With DFT (r2SCAN), we obtain for orthorhombic Sn2CdPbS4 (Imma) a volume of 24.1 Å³/atom.

Calculations on rhombohedral CaSiBr6 (R-3) with DFT (r2SCAN) yield a volume of 28.8 Å³/atom.

Calculations on tetragonal ZnAuNi2 (I4/mmm) ((001) biaxial strain, ε = -2.25%) with DFT (PBEsol) yield a volume of 12.5 Å³/atom.

Calculations on tetragonal GST124 (I-4m2) with vdW-DF3-opt1 yield a volume of 31.3 Å³/atom.

With DFT (PBEsol), we obtain for Cs3K2AuBi2 (R-3m) a volume of 41.6 Å³/atom.

Calculations on MgHg2S3 (Cc) (+1.2% uniaxial strain along [010]) with MACE-MPA-0 (machine-learned potential) yield a volume of 25.8 Å³/atom.

With PET-MAD-S 1.6 (machine-learned potential), we obtain for rhombohedral B7P3As2Sb2 (R3m) a volume of 14.0 Å³/atom.

With hybrid DFT (HSE06), we obtain for hexagonal MnScGe (P-62m) a volume of 18.2 Å³/atom.

Calculations on orthorhombic Al5Ag6Ta (Cmmm) with DFT (PBEsol) yield a volume of 16.4 Å³/atom.

Calculations on Ta7Ni (I4/mmm) with EAM (force field) yield a volume of 17.1 Å³/atom.

Calculations on TlSiP (R3m) with PET-OMat-S (machine-learned potential) yield a volume of 25.4 Å³/atom.

Calculations on rhombohedral SrBaSbBr (R3m) with DFT (PBEsol) yield a volume of 37.9 Å³/atom.

As measured, unstrained WIn6O12 (R-3) has a volume of 12.19 Å³/atom (diffraction). Calculations on rhombohedral WIn6O12 (R-3) ([0001] axis strained uniaxially by +3.6%) with DFT (PBEsol) yield a volume of 12.5 Å³/atom.

Calculations on cubic Cu16Rh4TiTa3 (P-43m) with DFT (PBEsol) yield a volume of 12.5 Å³/atom.

Calculations on cubic PbSrGe2O6 (Fm-3m) ([111] axis strained uniaxially by -0.75%) with vdW-DF3-opt2 yield a volume of 11.3 Å³/atom.

Calculations on monoclinic NbV2TiO8 (P2/m) (under 5 GPa pressure) with SevenNet-l3i5 (machine-learned potential) yield a volume of 10.8 Å³/atom.

Calculations on orthorhombic In5Au (Cmmm) with DFT (PBEsol) yield a volume of 23.5 Å³/atom.

With DFT (PBEsol), we obtain for tetragonal AuNb8 (I4/mmm) ((001) biaxial strain, ε = -2%) a volume of 17.2 Å³/atom.

Calculations on orthorhombic MgSi2O5 (Cmcm) with DFT (r2SCAN) yield a volume of 9.5 Å³/atom.

Calculations on Mn2PtPdNi2 (P4/mmm) (at 2 GPa) with DFT (r2SCAN) yield a volume of 13.3 Å³/atom.

Calculations on orthorhombic Bi2Ni8P (Immm) with HISS yield a volume of 13.0 Å³/atom.

Calculations on tetragonal Ag2CaSi2 (I4/mmm) ((100) biaxial strain, ε = -2.4%) with hybrid DFT (HSE06) yield a volume of 18.6 Å³/atom.

With PET-OMat-S (machine-learned potential), we obtain for rhombohedral Ni2Pt3CoFe2 (R3m) a volume of 13.2 Å³/atom.

Calculations on tetragonal CoRuLaSi2 (I-4m2) with PET-OMat-S (machine-learned potential) yield a volume of 17.1 Å³/atom.

With hybrid DFT (HSE06), we obtain for AgZn2GaO4 (I-42m) (at 8 GPa) a volume of 12.1 Å³/atom.

Calculations on tetragonal Ga2TlAg3Se6 (I-4) with hybrid DFT (HSE06) yield a volume of 26.5 Å³/atom.

Experiment gives C12H10Cl2HgN2O4 (P-1) at ambient pressure a volume of 11.63 Å³/atom (298 K, diffraction). Calculations on triclinic C12H10Cl2HgN2O4 (P-1) (under 1 GPa pressure) with PET-OMat-S+D3(BJ) (machine-learned potential) yield a volume of 10.5 Å³/atom.

With DFT (PBEsol), we obtain for tetragonal Rh2VMn (P4/mmm) (remark: not the ground state) a volume of 13.1 Å³/atom.

With PET-OMat-S (machine-learned potential), we obtain for monoclinic Bi2Zr3LuLa4Sb2 (C2) a volume of 29.4 Å³/atom.

Calculations on trigonal Hg2Cd2STe3 (P3m1) ((0001) biaxial strain, ε = -1%) with DFT (r2SCAN) yield a volume of 32.5 Å³/atom.

Calculations on tetragonal Ni5Ru4 (I4/mmm) with r2SCAN+rVV10 yield a volume of 11.8 Å³/atom.

Calculations on orthorhombic Al7InAs8 (Pmm2) with GFN1-xTB (tight binding) yield a volume of 22.2 Å³/atom.